{"compound": "titanium dichloride", "space_group": "Fm-3m, cubic", "method": "r²SCAN+rVV10", "maximum atom-resolved spin moment [μ_B]": 1.671}
{"compound": "CoNiO4", "system": "two-dimensional (2D) nanosheet", "method": "r²SCAN", "maximum atom-resolved spin moment [μ_B]": 0.881}
{"compound": "NiPO3", "system": "two-dimensional (2D) nanosheet", "method": "WC", "remark": "not the ground state", "maximum atom-resolved spin moment [μ_B]": 1.540}
{"compound": "BaMnSb2", "space_group": "I4/mmm", "system": "at 1.5 GPa", "method": "PBE+U", "maximum atom-resolved spin moment [μ_B]": 4.342, "measured": "BaMnSb2 (I4/mmm): ordered moment = 3.95 μB (for Mn, at 4 K, by neutron diffraction, on a single crystal)"}
{"compound": "Sr2NiTeO6", "space_group": "I4/m, tetragonal", "method": "HSE", "remark": "not the ground state", "maximum atom-resolved spin moment [μ_B]": 1.730}
{"compound": "Sr2CoF6", "space_group": "Cmce, orthorhombic", "method": "PBE+U", "maximum atom-resolved spin moment [μ_B]": 2.790}
{"compound": "ilmenite-type SnMnO3", "space_group": "R-3", "method": "GGA-PBEsol", "maximum atom-resolved spin moment [μ_B]": 4.398}
{"compound": "MnNiF4", "space_group": "Cmmm", "method": "LDA+U", "maximum atom-resolved spin moment [μ_B]": 4.524}
{"compound": "K3FeF6", "space_group": "Fm-3m", "method": "GGA-PBEsol", "maximum atom-resolved spin moment [μ_B]": 4.130}
{"compound": "Ca3Fe2Zn2P4", "space_group": "C2/m, monoclinic", "method": "GGA-PBE", "maximum atom-resolved spin moment [μ_B]": 2.100}
{"compound": "TiReS2Se2", "space_group": "P-6m2, hexagonal", "system": "-0.75% biaxial strain in the (0001) plane", "method": "PBE+D3(BJ)", "remark": "doubtful", "maximum atom-resolved spin moment [μ_B]": 0.308}
{"compound": "H2InFeO4", "space_group": "Pm, monoclinic", "method": "r²SCAN", "remark": "not the ground state", "maximum atom-resolved spin moment [μ_B]": 4.143}
{"compound": "lanthanum gadolinium oxide", "space_group": "P3m1, trigonal", "method": "GGA-PBE", "maximum atom-resolved spin moment [μ_B]": 6.905}
{"compound": "pyrophanite (manganese titanate)", "space_group": "R-3, rhombohedral", "system": "on the lattice of ZnTiO3", "method": "HSEsol", "maximum atom-resolved spin moment [μ_B]": 4.497, "measured": "unstrained MnTiO3 (trigonal, R-3): ordered moment = 4.55 μB (for Mn, 4.2 K)"}
{"compound": "CoGeO3", "space_group": "C2/c", "system": "spins ferromagnetic", "method": "r²SCAN", "maximum atom-resolved spin moment [μ_B]": 2.703, "measured": "CoGeO3 (C2/c): ordered moment = 4.39 μB (single crystal, for Co, 3 K, single-crystal neutron diffraction)"}
{"compound": "hexagonal gadolinium oxide", "space_group": "P-3m1, trigonal", "system": "+2.4% uniaxial strain along [0001], other dimensions held", "method": "LDA", "maximum atom-resolved spin moment [μ_B]": 6.879}
{"compound": "MnBi2Se4", "space_group": "C2/m", "system": "-0.5% biaxial strain in the (001) plane", "method": "GGA-PBE", "maximum atom-resolved spin moment [μ_B]": 4.680, "measured": "unstrained MnBi2Se4 (C2/m): ordered moment = 3.45 μB (single crystal, for Mn, 4.2 K, single-crystal neutron diffraction)"}
{"compound": "VMoSe3Te", "space_group": "P3m1", "system": "on the lattice of WMoSe3Te", "method": "rev-vdW-DF2", "maximum atom-resolved spin moment [μ_B]": 0.770}
{"compound": "Rb3PdCoO4", "space_group": "Cmcm", "method": "PBE+U", "maximum atom-resolved spin moment [μ_B]": 1.860}
{"compound": "WVSe4", "space_group": "P-6m2, hexagonal", "system": "on the lattice of WMoSe4", "method": "r²SCAN", "maximum atom-resolved spin moment [μ_B]": 1.075}
{"compound": "CdMnTi2O6", "space_group": "R3, rhombohedral", "method": "r²SCAN", "maximum atom-resolved spin moment [μ_B]": 4.470}
{"compound": "Gd2GaSbO7", "space_group": "Imma, orthorhombic", "method": "PBE+U", "maximum atom-resolved spin moment [μ_B]": 6.840}
{"compound": "CsFeMo2O8", "space_group": "P-3m1, trigonal", "method": "PBE+U", "maximum atom-resolved spin moment [μ_B]": 4.350}
{"compound": "V2GeO4F2", "space_group": "Pnma, orthorhombic", "method": "r²SCAN", "maximum atom-resolved spin moment [μ_B]": 1.522}